* Rb₂Pd₃Se₄ (Fddd): PET-OMat-S (machine-learned potential) formation energy -0.7 eV per atom
* ordered Sn₀.₅Si₀.₅O₂ (Cmmm), N-for-O substitution (3-fold site), 1 of 16 replaced: GGA-PBEsol lattice constant a 6.297 angstrom, length of lattice vector b 6.463 angstrom, unit-cell parameter c 2.959 angstrom, mean shortest interatomic distance from the doping site 1.784 angstrom, per-atom volume change ΔV/V_0 0.997 %
* InAl₅N₆ (Cm), neutral Al vacancy defect (site 3 of 5), 24 atoms per supercell: r²SCAN computed maximum bandgap in the neighbourhood of the Fermi energy 1.452 eV, computed energy gap between occupied and unoccupied states 0.117 eV
* PtNiGeSi (Pmc2₁), (010)-oriented surface, 17.7 Å thick layer: GGA-PBE density of electronic states g(E) within roughly 0.2 eV on either side of the Fermi level 0.400 states/eV per atom
* YCuZnP₂ (P3m1), neutral Cu vacancy defect, 30-atom simulation cell, with respect to the elemental phases: GGA-PBE (remark: doubtful: it includes the strain energy of another functional's geometry) E_form 0.7 eV
* Ga2Al2NAs3 (Pm): GGA-PBE ρ_calc 4.417 g cm⁻³, avg. NN distance r_NN 2.218 angstrom, lattice constant a 6.635 angstrom, length of lattice vector b 3.879 angstrom, unit-cell parameter c 6.681 angstrom, cell angle beta (conventional cell) 109.1 deg
* wurtzite SiC, (101̄0)-oriented surface, 13.4 Å layer with hydrogen surface passivation: GGA-PBE ionization potential (IP) 4.9 eV
* Ge5SSeTe3 (Cm), (010) surface, 8.2 Å film: PBE0@PBE conduction band minimum below the vacuum level 3.5 eV
* ordered In₀.₅Al₀.₅N (P3m1), (112̄0)-oriented surface, 10.0 Å thick layer: GGA-PBE ionization potential (IP) 5.3 eV
* Ti3SnO8 (P3m1): GGA-PBEsol formation energy -2.6 eV per atom
* Si2CGe (R3m), neutral C vacancy (site 1 of 2), 32-atom cell: r²SCAN (remark: doubtful: the average over energy may be far from the value at the Fermi level itself, and can even change the other way) density of electronic states g(E) within roughly 0.4 eV on either side of the Fermi level 0.125 states/eV per atom
* MoRuNi (C2/m), (001) surface, 6.0 Å film: GGA-PBEsol density of electronic states g(E) within roughly 0.2 eV on either side of the Fermi level 1.222 states/eV per atom
* Heusler ScCu₂In (Fm3̄m), (110)-oriented surface, 9.1 Å thick layer: GGA-PBE avg. NN distance r_NN 2.753 angstrom, separation of the film's two opposite outermost atomic planes 6.963 angstrom, shortest interatomic distance 2.742 angstrom
* γ-In₂Se₃, neutral Se vacancy defect (site 1 of 3), 30 atoms per supercell: LDA computed maximum bandgap in the neighbourhood of the Fermi energy 0.928 eV, computed energy gap between occupied and unoccupied states 0.928 eV [lab value: undoped In2Se3 (γ, P61): band gap = 2.0 eV (approximate)]
* Ir₂P (Fm3̄m), neutral P interstitial, P-rich limit, 24-atom supercell: MACE-MPA-0 (machine-learned potential) E_form 2.8 eV
* clinoenstatite-type MgGeO₃: MACE-MPA-0 (machine-learned potential) volume 11 Å³ per atom [lab value: volume = 10.88 Å³/atom (293 K, diffraction)]
* Ba₂NaAgCu₂O₄ (P1̄): AM05 computed bandgap 1.5 eV
* tetragonal MoO₂, (001)-oriented surface, 4.7 Å thick layer: GGA-PBEsol surface energy γ 1.5 J/m2
* KFe₂As₂ (I4/mmm), (101)-oriented surface, 7.1 Å thick layer: GGA-PBEsol net spin moment 0.6 μB/atom
* RuCoAl₂ (P4/mmm), (110)-oriented surface, 4.1 Å thick layer: r²SCAN (remark: doubtful: it includes the strain energy of another functional's geometry) surface energy γ 2.3 J/m2
* Sc₂O₃ (P3̄m1), (0001)-oriented surface, 11.1 Å thick layer: rigid-ion Morse (force field) surface energy γ 0.5 J/m2
* Ga₄GeS₈ (C2/m), (110)-oriented surface, 7.0 Å thick layer: PBE+D3(BJ) (remark: doubtful: the cells may differ in a second way, such as a distortion that only some of them made, so their differences needn't come from the stated change) conduction band minimum below the vacuum level 4.3 eV
* NiPdGe₂ (Pmn2₁), (010)-oriented surface, 11.3 Å thick layer: GGA-PBE WF 4.6 eV
* 9R-ZnS, (112̄0)-oriented surface, 7.5 Å thick layer: LDA surface energy γ 0.6 J/m2